First-principles data

## Al2NP(11-20) surface in R3m, thickness t = 3.4 Å
hybrid DFT (HSE06) results
valence band maximum below the vacuum level: 6.46 eV

## MoSTe in P-3m1, sheet, 1 layer
optB88-vdW results
remark: doubtful
valence band maximum below the vacuum level: 4.55 eV

## GaP, thin (11-20)-oriented layer, thickness: approx. 8 Å
DFT (PBE) results
valence band maximum below the vacuum level: 5.54 eV

## W2MoTe2S2Se2, sheet
revTPSS results
valence band maximum below the vacuum level: 5.10 eV

## Cu2O in Pn-3m, (111) surface, 9.8 Å film
RPBE results
valence band maximum below the vacuum level: 4.58 eV
measured: ionisation energy 5.78 eV ((111) face, 90 K, 6 eV laser photoemission)

## α-GeSe, two-dimensional crystal, 4 ML
DFT (PBE) results
valence band maximum below the vacuum level: 4.52 eV
measured: GeSe (orthorhombic (GeS-type, Pnma)): ionisation energy 5.47 eV (photoemission)

## Sb2Se3 in Pnma, two-dimensional crystal, 1-layer slab
PBE+D3(BJ) results
valence band maximum below the vacuum level: 5.17 eV
measured: Sb2Se3 (orthorhombic, Pbnm setting, Pnma): ionisation energy 5.13 eV ((100) face, XPS valence band edge and secondary electron cut-off)

## AgP2(001) surface in P2_1/c, thickness t = 18.1 Å
DFT (PBE) results
valence band maximum below the vacuum level: 5.13 eV

## Na2Te(110) surface in Fm-3m, thickness t = 12.9 Å
revPBE+D3(BJ) results
valence band maximum below the vacuum level: 4.52 eV

## hawleyite (CdS), (110) surface plane, thickness t = 8.3 Å
PW91 results
valence band maximum below the vacuum level: 6.03 eV
measured: CdS (phase not stated): ionisation energy 6.7 eV (single crystal, (110) face, 1x1 surface)

## 1T-HfS2, two-dimensional crystal, 2 ML
DFT (PBE) results
valence band maximum below the vacuum level: 6.35 eV

## zinc blende Si0.5Ge0.5(110) surface in F-43m, 15.7 Å layer with hydrogen surface passivation
DFT (LDA) results
valence band maximum below the vacuum level: 4.51 eV

## GaTlSSe, neutral Se-site vacancy in a sheet, cell size N_atoms = 36
HSE06@PBE results
remark: doubtful
valence band maximum below the vacuum level: 6.19 eV

## monoclinic As2Te3(100) surface, thickness t = 13.9 Å
BLYP results
valence band maximum below the vacuum level: 4.42 eV

## alpha-CdSO4(100) surface in Pmn2_1, thickness t = 9.9 Å
PBE+D3 results
valence band maximum below the vacuum level: 7.36 eV

## B3 MgO(110) surface, thickness t = 21.2 Å
DFT (r2SCAN) results
valence band maximum below the vacuum level: 5.76 eV
measured: MgO (Fm-3m): ionisation energy 6.7 eV (MIES)

## HfSe2(001) surface in P2_1/c, thickness t = 9.7 Å
DFT (PBEsol) results
valence band maximum below the vacuum level: 5.27 eV

## LiZnP in F-43m, (110) surface, 6.1 Å film
PBE0@PBE results
valence band maximum below the vacuum level: 5.19 eV

## MoW2S3Se3, two-dimensional crystal
DFT (r2SCAN) results
remark: doubtful
valence band maximum below the vacuum level: 5.55 eV

## γ-P3N5(100) surface in Imm2, thickness t = 5.2 Å
DFT (r2SCAN) results
valence band maximum below the vacuum level: 6.97 eV

## ordered InP0.6As0.4(100) surface in I-4m2, thickness t = 4.3 Å
DFT (PBE) results
valence band maximum below the vacuum level: 5.16 eV

## SnO2(100) surface in P4_2/nmc, thickness t = 7.2 Å
hybrid DFT (HSE06) results
valence band maximum below the vacuum level: 7.73 eV
measured: SnO2 (P42/mnm): ionisation energy 7.9 eV

## ZrSe2 in P21/c, (100) surface, 6.4 Å film
DFT (PBEsol) results
valence band maximum below the vacuum level: 5.13 eV
measured: ZrSe2 (P-3m1): ionisation energy 6.12 eV (single crystal, (001) face, photoemission)

## gamma-SnF2 in P41212, (001) surface, 8.2 Å film
DFT (LDA) results
valence band maximum below the vacuum level: 6.05 eV

## ordered HgSe0.5Te0.5(11-20) surface in P3m1, thickness t = 11.2 Å
PBE+D3(BJ) results
valence band maximum below the vacuum level: 5.03 eV

## Ga4InAlP4As2(010) surface in Cm, thickness t = 17.8 Å
DFT (PBEsol) results
valence band maximum below the vacuum level: 5.18 eV

## BaZnOS in Cmcm, (100) surface, 9.8 Å film
revTPSS results
valence band maximum below the vacuum level: 4.53 eV

## SnGe2S5Se, two-dimensional crystal
revPBE results
remark: doubtful
valence band maximum below the vacuum level: 6.27 eV

## GaIn2As3(010) surface in Cc, thickness t = 12.6 Å
DFT (PBEsol) results
valence band maximum below the vacuum level: 4.90 eV

## ordered Mg0.5Zn0.5O(110) surface in P4/mmm, thickness t = 6.3 Å
HSE06@PBE results
valence band maximum below the vacuum level: 5.74 eV

## Zn2SeS in P3m1, (11-20) surface, 9.7 Å film
PBE0+D3(BJ)-ATM results
valence band maximum below the vacuum level: 6.84 eV

## InSc5N6(010) surface in C2/m, thickness t = 9.7 Å
DFT (PBE) results
valence band maximum below the vacuum level: 3.62 eV